First-principles data

rigid-ion Morse (force field) run on magnesium zinc oxide Mg2ZnO3 (space group No. 12), +0.75% biaxial strain in the (001) plane finished: energy relative to the unstrained cell = 1.142 meV/atom, mean in-plane stress, positive in tension = 2.585 GPa
SevenNet-0 (machine-learned potential) run on antiperovskite Mn3PdN (space group No. 221) (remark: not the ground state) finished: volume = 12.2 Å³/atom; vs experimental value: volume = 12.60 Å³/atom (diffraction)
DFT-PBEsol run on Zr2Ge2TeO (space group No. 99) (remark: doubtful: it includes the strain energy of another functional's geometry) finished: energy of formation = -1.06 eV/atom
DFT-PBEsol run on CoCu (space group P4/nmm) (remark: without LO-TO splitting) finished: top optical phonon = 278 cm-1